First-principles data

We ran DFT (r2SCAN) on neutral antisite Se on the Pt sublattice (Se_Pt) (6-fold site) in AgPt2Se3 in P-3m1 (36-atom simulation cell) and found that its average outward displacement of the defect's nearest neighbors is 0.142 Å and its largest atomic shift in the host crystal is 0.143 Å.
We ran DFT (PBEsol) on a neutral vacant O site (Va_O) (site 2 of 2) in Mg2O6ScTa in R3 (40-atom simulation cell) and found that its calculated largest eigenvalue gap in the neighborhood of the Fermi level is 2.867 eV and its calculated HOMO-LUMO energy gap ΔEHL is 1.269 eV.
When Hg substituting for Al (Hg_Al) (site 1 of 2) in Al3MoNb12 in Pmmm (1 in every 6 substituted) is calculated with r2SCAN+SOC, the substitutional energy is 0.81 eV.
We ran DFT (r2SCAN) on the (110) face of AuGaSr4 in P4/mmm (slab thickness = 5.4 Å) and found that its surface energy per unit area is 0.47 J/m^2.
When the neutral Rh self-interstitial (Rh_i) in GeLa2Rh in Amm2 (relative to the pure elements, supercell of 24 atoms) is calculated with DFT (PBEsol), the formation energy is 0.35 eV.
When the (110) face of AgCl6Fr2Sc in Fm-3m (slab thickness = 14.7 Å) is calculated with DFT (PBEsol), the ionization potential is 6.58 eV.
We ran DFT (r2SCAN) on FeB-type YCu in Pnma and found that its density of states within about 0.4 eV of the Fermi energy is 0.700 states/eV per atom.
When Cr substituting for Mo (Cr_Mo) (next to 6 Mo, 4 Nb and 4 Ti) in Mo3NbTi2 in C2 (1 in every 12 substituted) is calculated with r2SCAN+rVV10, the density of states within about 0.4 eV of the Fermi energy is 0.896 states/eV per atom.
When the (101) face of Al5Cu in P4/mmm (slab thickness = 10.9 Å) is calculated with hybrid DFT (HSE06) (remark: doubtful: it includes the strain energy of another functional's geometry), the surface energy per unit area is 1.14 J/m^2.
We ran DFT (r2SCAN) on AlY4Zn3 in R-3m and found that its unit-cell parameter a is 5.059 Å and its lattice parameter c is 24.81 Å.
We ran AM05 on the (010) face of Co2Ni4Pt in Imm2 (slab thickness = 3.5 Å) and found that its density of states within about 0.2 eV of the Fermi energy is 1.609 states/eV per atom, its DOS spin polarization near EF is -74.88 % and its maximum local spin moment is 1.922 Bohr magnetons.
When cubic perovskite BaNbO3 is calculated with hybrid DFT (HSE06), the density of states within about 0.4 eV of the Fermi energy is 0.195 states/eV per atom.
When a neutral Co vacancy in Mg4Co in I4/m (60-atom cell) is calculated with DFT (r2SCAN), the average outward displacement of the defect's nearest neighbors is 0.006 Å and the largest atomic shift in the host crystal is 0.049 Å.
We ran mBEEF on a neutral Al vacancy (site 5 of 5) in Ga3Al5N7As in Cm (32-atom cell, from the pure elements) (remark: doubtful: it includes the strain energy of another functional's geometry) and found that its formation energy is 7.13 eV.
When MgCdZnS3 in Cm is calculated with rVV10, the calculated largest eigenvalue gap in the neighborhood of the Fermi level is 1.834 eV and the calculated HOMO-LUMO energy gap ΔEHL is 1.834 eV.
When GaInSb2 in Pmc2_1 is calculated with PET-MAD-S 1.6 (machine-learned potential), the cell volume per atom is 31.9 A^3/atom.
We ran rev-vdW-DF2 on a neutral W interstitial in NbW3S6Se2 in P-6m2 (36-atom cell) and found that its density of states within about 0.4 eV of the Fermi energy is 0.218 states/eV per atom.
We ran GW (G₀W₀@r2SCAN) on Au substituting for Sc in zircon-type ScVO4 in I41/amd (1 in 6) and found that its calculated largest eigenvalue gap in the neighborhood of the Fermi level is 2.697 eV and its calculated HOMO-LUMO energy gap ΔEHL is 2.697 eV. As measured, undoped ScVO4 (I41/amd) has an optical gap of 3.49 eV (77 K, lowest band of the luminescence excitation spectrum).
When CdCu2HfS4 in Fmm2 is calculated with DFT (r2SCAN), the electron band mass is 0.69 m0.
We ran DFT (PBEsol) on Cd3MgSSeTe4Zn2 in Cm and found that its electron band mass is 0.09 m0.
We ran DFT (PBEsol) on the (100) face of GaNTi3 in P4/mbm (slab thickness = 5.7 Å) and found that its work function φ is 2.86 eV.
We ran DFT (PBEsol) on Sc substituting for Al (Sc_Al) (site 2 of 2) in D022 niobium trialuminide (1 in every 27 substituted) and found that its density of states within about 0.4 eV of the Fermi energy is 0.230 states/eV per atom.
We ran DFT (r2SCAN) on Pd substituting for Au (Pd_Au) in AuBaMg2 in R3m (1 in every 8 substituted) and found that its substitutional energy is 0.18 eV.
We ran GAM on a neutral vacant Ca site (Va_Ca) in CaLa2NSb in P4/mmm (relative to the pure elements, supercell of 30 atoms) (remark: doubtful: it includes the strain energy of another functional's geometry) and found that its formation energy is -0.18 eV.